crystal & symmetry & case & functional & remark & result & expt. \\
\hline
Cs₂SnClI₅ & I4mm, #107 & - & DFT (PBE) & - & formation energy per atom -1.13 eV/atom & - \\
Sn₂S₃Se & P3m1, #156 & - & rVV10 & - & mean atomic volume 24.2 Å^3/atom & - \\
NbNiAl₂ & I4̄m2, #119 & -1% uniaxial strain along [100] & MACE-MPA-0 (machine-learned potential) & - & strain-induced change in total energy 0.046 meV atom⁻¹; uniaxial tensile stress (negative in compression) -0.101 GPa & - \\
YAgO₃ & P6₃cm, #185 & - & DFT (PBE) & - & lattice parameter a 6.486 Å; lattice constant c 11.56 Å; volumetric mass density 5.788 g cm⁻³; average nearest-neighbor distance 2.106 Å & - \\
CoAu₂Cu₃ & P2/m, #10 & +0.5% biaxial strain in the (001) plane & DFT (PBE) & - & magnetic moment 0.27 μB/atom & - \\
V₂O₃ & Pnma, #62 & - & DFT (PBE) & - & mean atomic volume 9.4 Å^3/atom & V2O3 (R-3c): volume 9.86 Å³/atom (diffraction) \\
cubic La2O3 & Ia-3 & - & DFT (PBE) & doubtful: it includes the strain energy of another functional's geometry & formation energy per atom -3.42 eV/atom & La2O3 (P-3m1): formation enthalpy -435 kcal/mol (298 K) \\
Ag₂S & Cmcm, #63 & -0.5% biaxial strain in the (001) plane & RPBE & without LO-TO splitting & highest-frequency Γ mode without LO–TO splitting 282 cm^-1 & - \\
Sn₂BiNbO₆ & Pmm2, #25 & - & DFT (PBEsol) & - & volumetric mass density 6.476 g cm⁻³; average nearest-neighbor distance 2.056 Å; lattice parameter a 3.837 Å; length of lattice vector b 7.919 Å; lattice constant c 5.361 Å; mean distance d_avg of the 8 nearest atoms from the Sn site 2.710 Å & - \\
CdPbSi₂O₇ & C2, #5 & - & DFT (PBEsol) & - & formation energy per atom -2.02 eV/atom & - \\
FeGe₂SeTe₂ & P3m1, #156 & - & DFT-LDA & not the ground state & electronic density of states near the Fermi level (within about 0.2 eV) 0.877 states/eV per atom; electron spin polarization in an energy window around EF -39.46 %; largest atomic spin magnetic moment 1.718 μ_B & - \\
Ta₃NbIr₈ & P3m1, #156 & - & PET-OMat-S (machine-learned potential) & - & mean atomic volume 16.1 Å^3/atom & - \\
ZrSSe & P3̄m1, #164 & - & PBE+D3(BJ) & - & elastic stiffness constant C44 13.52 GPa; ν (Hill average) 0.251 & - \\
Sn₂HfTiO₆ & Fm3̄m, #225 & - & r2SCAN meta-GGA & - & electron band mass 0.26 m0 & - \\
Ba3ZrTi2O9 & Amm2 & - & r2SCAN meta-GGA & - & electron band mass 0.85 m0 & - \\
CsRbHfCl₆ & F4̄3m, #216 & - & SevenNet-l3i5 (machine-learned potential) & - & VRH shear modulus G 3.84 GPa; E_Hill 10.17 GPa; elastic stiffness constant C11 13.52 GPa; elastic stiffness constant C12 7.77 GPa; elastic stiffness constant C44 4.65 GPa; ν (Hill average) 0.325 & - \\
Ir2PtNi & P3m1 & - & PET-OMat-S (machine-learned potential) & - & formation energy per atom 0.06 eV/atom & - \\
TaNbI₈ & P422, #89 & - & DFT (PBEsol) & - & calculated bandgap energy 0.00 eV & - \\
Co₄HfZrSi₄ & C2/m, #12 & +0.75% uniaxial strain along [001] & DFT (PBE) & - & mean atomic volume 13.6 Å^3/atom & - \\
GeSi₂C₂ & R3m, #160 & +1.6% biaxial strain in the (0001) plane & DFT-LDA & - & electronic density of states near the Fermi level (within about 0.2 eV) 0.118 states/eV per atom & - \\
Al3As2Sb & P3m1 & - & DFT (PBEsol) & - & calculated lowest direct band-gap energy E_dir 0.703 eV & - \\
cubic GaSb & - & +0.75% biaxial strain in the (110) plane & DFT (PBEsol) & - & strain-induced change in total energy 1.060 meV atom⁻¹; ⟨σ∥⟩ (tension positive) 0.778 GPa & - \\
PbRu₃O₈ & Cmmm, #65 & -1% biaxial strain in the (001) plane & DFT (PBE) & - & maximum first-shell Ru–neighbour separation r_max 2.024 Å; lattice strain Δd/d0 of the (001) planes 0.841 % & - \\
InGaTe₂ & I222, #23 & -3% biaxial strain in the (001) plane & vdW-DF-C09 & - & mean atomic volume 28.6 Å^3/atom & - \\